InGa3N2As2 (R3m) was studied in HISS, where its volume equals 17.5 Å3/atom. B2 CoFe (Pm-3m) (-1% biaxial strain in the (111) plane) was studied in PBEsol, where its volume equals 10.8 Å3/atom. In the lab, unstrained CoFe (Pm-3m) shows a volume of 11.66 Å³/atom (diffraction). HfZr2Se3Te3 (P31m) was studied in LDA, where its volume equals 25.7 Å3/atom. Within HSE06, FeSi-type RuSi (-0.5% [110] uniaxial strain) is found to have a volume of 12.8 Å3/atom.